{"formula": "tetragonal TlPd2O4(101) surface", "sg": "#88", "xc": "r²SCAN", "surface energy per unit area [J m-2]": 1.37}
{"formula": "monoclinic Be2TeO5(100) surface", "sg": "#15", "xc": "r²SCAN", "surface energy per unit area [J m-2]": 0.88}
{"formula": "orthorhombic CsAsO3", "sg": "#57", "xc": "r²SCAN+rVV10", "ΔHf [eV atom⁻¹]": -1.70}
{"formula": "cubic Zr5Nb3N8", "sg": "#229", "xc": "GGA-PBEsol", "crystallographic density Dx [g/cc]": 7.79, "energy relative to competing phases [meV/atom]": 63, "total DOS at the Fermi energy [per eV per atom]": 0.34}
{"formula": "VW3C4", "sg": "P63mc", "xc": "GGA-PBEsol", "net magnetization [Bohr magnetons per atom]": 0.00}
{"formula": "Cs4Te3Se", "sg": "Cmmm", "xc": "r²SCAN+rVV10", "shear modulus of elasticity [GPa]": 10, "E [GPa]": 24}
{"formula": "monoclinic Cs3Ba2TaO6", "sg": "#12", "xc": "HSE", "calculated min. direct gap [eV]": 3.89}
{"formula": "cubic LiHfPtAl", "sg": "#216", "xc": "r²SCAN", "crystallographic density Dx [g/cc]": 10.88, "cohesive energy [eV atom⁻¹]": 5.25}
{"formula": "tetragonal Gd3Si6N11", "sg": "#100", "xc": "an estimate of Ce³⁺'s light (PBEsol ΔSCF and a learned potential's force constants)", "predicted Stokes shift ΔS of the Ce³⁺ activator [eV]": 0.33, "estimated FWHM of each of the two Ce³⁺ emission bands at room temperature [meV]": 255}
{"formula": "orthorhombic Rb2Te3", "sg": "#36", "xc": "HSE", "calculated min. direct gap [eV]": 1.18, "calculated energy gap including spin-orbit interaction [eV]": 1.00}
{"formula": "trigonal YFeSb2O6", "sg": "#163", "xc": "r²SCAN+U", "B0 [GPa]": 28}
{"formula": "hexagonal NaBC", "sg": "#194", "xc": "r²SCAN", "ΔHf [eV atom⁻¹]": -0.12}
{"formula": "orthorhombic Mg4Te3S", "sg": "#25", "xc": "HSEsol", "net magnetization [Bohr magnetons per atom]": 0.00}
{"formula": "SiC", "sg": "R3m", "case": "(10-11) surface", "lab value": "SiC (phase not stated): mean surface energy = 2.8 J/m² (ceramic)", "xc": "r²SCAN", "remark": "may be polar", "surface energy per unit area [J m-2]": 3.16}
{"formula": "orthorhombic TaMnSi", "sg": "#62", "xc": "r²SCAN", "shear modulus of elasticity [GPa]": 131, "E [GPa]": 326}
{"formula": "NiCu8Ge3", "sg": "P63", "xc": "r²SCAN", "atomic volume [Å³/atom]": 12.8}
{"formula": "irarsite (IrAsS)", "sg": "P213", "case": "(100) surface", "xc": "r²SCAN+rVV10", "surface energy per unit area [J m-2]": 1.77}
{"formula": "trigonal V7S8", "sg": "#152", "xc": "r²SCAN", "remark": "the magnetic order is undecided", "net magnetization [Bohr magnetons per atom]": 0.07}
{"formula": "monoclinic MnSbS2Br(100) surface", "sg": "#12", "xc": "r²SCAN+rVV10", "surface energy per unit area [J m-2]": 0.40}
{"formula": "tetragonal CsPr3Ru6Ir2Si6As2", "sg": "#115", "xc": "r²SCAN", "atomic volume [Å³/atom]": 19.3}
{"formula": "L12 scandium trialuminide(111) surface", "xc": "RPBE", "RPBE ΔE_ads(*N) [eV]": -0.89}
{"formula": "trigonal Ti10Sn2C9", "sg": "#164", "xc": "r²SCAN", "crystallographic density Dx [g/cc]": 5.59, "cohesive energy [eV atom⁻¹]": 6.67, "total DOS at the Fermi energy [per eV per atom]": 0.301}
{"formula": "PdPt17S36", "sg": "P2/m", "xc": "r²SCAN+rVV10", "net magnetization [Bohr magnetons per atom]": 0.00}
{"formula": "triclinic Zn15Hf16OsO48", "sg": "#1", "xc": "r²SCAN", "B0 [GPa]": 185}
{"formula": "WC-type hafnium monosulfide", "xc": "r²SCAN+rVV10", "atomic volume [Å³/atom]": 17.0}
{"formula": "cinnabar-type HgSe", "sg": "P3221", "lab value": "HgSe (F-43m): volume = 28.07 Å³/atom (diffraction)", "xc": "r²SCAN+rVV10", "atomic volume [Å³/atom]": 26.1}
{"formula": "monoclinic Sr5CuO3(O2)3", "sg": "#10", "xc": "r²SCAN+U+rVV10", "B0 [GPa]": 90}
{"formula": "cubic AgAl2(100) surface", "sg": "#225", "xc": "r²SCAN", "surface energy per unit area [J m-2]": 1.18}
{"formula": "ZnGa2SnAs4", "sg": "I-4", "xc": "r²SCAN+rVV10", "net magnetization [Bohr magnetons per atom]": 0.00}
{"formula": "trigonal GaTeI", "sg": "#156", "xc": "HSE", "calculated bandgap energy [eV]": 1.70}
{"formula": "LaZrN2", "sg": "R-3m", "xc": "r²SCAN", "net magnetization [Bohr magnetons per atom]": 0.00}
{"formula": "rhombohedral Ta26C27", "sg": "#166", "xc": "r²SCAN", "crystallographic density Dx [g/cc]": 13.98, "energy relative to competing phases [meV/atom]": 39, "cohesive energy [eV atom⁻¹]": 8.42, "total DOS at the Fermi energy [per eV per atom]": 0.26}